Within G0W0 with spin-orbit coupling, rhombohedral BiO3Tl in No. 161 is found to have a calculated band gap of 2.44 eV. Within B3LYP, rhombohedral Ag8GaLa7O16 in No. 166 (non-spin-polarized) is found to have a calculated band gap of 3.42 eV. As measured, AgInSe2 (I-42d) has a band gap of 1.24 eV (chalcopyrite, 300 K). Within r2SCAN+rVV10, chalcopyrite AISe is found to have a calculated band gap of 0.37 eV. Ca2Ta2O7 in Fd-3m was studied in HSE06, where its calculated band gap equals 3.85 eV. triclinic Cd7HgSe4Te12Zn8 in No. 1 was studied in HSEsol, where its calculated band gap equals 1.56 eV. Within r2SCAN+rVV10, orthorhombic Ba11Sb10 in No. 71 is found to have a calculated band gap of 0.00 eV. orthorhombic CrCuS4Zr in No. 74 was studied in HSE06, where its calculated band gap equals 0.88 eV. Within r2SCANh, rhombohedral Si19Te8 in No. 161 is found to have a calculated band gap of 1.56 eV. Within HSE06, tetragonal CaCdP4Si2 in No. 82 is found to have a calculated band gap of 1.58 eV. scheelite SrWO4 in I41/a was studied in HSE06, where its calculated band gap equals 6.05 eV. Within QSGW, rhombohedral calcium cyanate in No. 161 is found to have a calculated band gap of 7.35 eV. Within r2SCAN+rVV10, monoclinic ORbTl in No. 12 is found to have a calculated band gap of 1.54 eV. Within r2SCANh, orthorhombic InMg2N4Sb in No. 31 is found to have a calculated band gap of 2.22 eV. monoclinic SbSe4Te in No. 10 was studied in r2SCAN+D4, where its calculated band gap equals 0.00 eV. Within r2SCANh, orthorhombic AgLa2N in No. 63 is found to have a calculated band gap of 0.00 eV. Within DD-r2SCANH with spin-orbit coupling, triclinic MgMo3S4 in No. 2 is found to have a calculated band gap of 1.78 eV. Within HSE06, orthorhombic BeCsDyTe3 in No. 63 (remark: 4f levels left out) is found to have a calculated band gap of 2.01 eV. orthorhombic BaCoN in No. 62 was studied in r2SCAN, where its calculated band gap equals 0.20 eV. monoclinic AlO8VW2 in No. 13 was studied in r2SCAN+U, where its calculated band gap equals 1.15 eV. When BaSnO3 (perovskite, Pm-3m) is measured, the band gap is 3.1 eV. rhombohedral barium metastannate in No. 148 was studied in DD-RSH-CAM with spin-orbit coupling, where its calculated band gap equals 5.84 eV. Within HSE06, orthorhombic As2Ba2Cd in No. 72 is found to have a calculated band gap of 1.25 eV. Experimentally, RuSb2 (Pnnm) has a band gap of 0.29 eV (marcasite, single crystal, electrical resistivity). marcasite-type ruthenium diantimonide in No. 58 was studied in r2SCAN+rVV10, where its calculated band gap equals 0.15 eV. monoclinic Bi5O12Ru2 in No. 12 was studied in r2SCAN, where its calculated band gap equals 0.73 eV. Within HSE06, monoclinic ordered Bi2Te0.5S2.5 in No. 11 is found to have a calculated band gap of 1.32 eV. Within vdW-DF3-opt2, HoOF in R-3m (remark: 4f levels left out) is found to have a calculated band gap of 5.07 eV. Within evGW0, orthorhombic SeSi2 in No. 63 is found to have a calculated band gap of 1.05 eV. Within HSE06, C2N2 in Pbca is found to have a calculated band gap of 5.92 eV. As measured, Mg0.25Zn0.75Te (alloy, F-43m) has a band gap of 2.4 eV (UV-vis-NIR transmittance). Within GW (G0W0@r2SCAN), tetragonal ordered Mg0.25Zn0.75Te in No. 121 (start: r²SCAN) is found to have a calculated band gap of 2.84 eV. monoclinic Cd2HgS3 in No. 9 was studied in HSEsol, where its calculated band gap equals 1.42 eV. cubic AuBa2Bi in No. 225 was studied in HSE06, where its calculated band gap equals 0.75 eV. Rb3Nb(O2)4 in I-42m was studied in HSE06, where its calculated band gap equals 4.64 eV. Within HSE06, orthorhombic gallium(II) oxide in No. 44 is found to have a calculated band gap of 2.67 eV.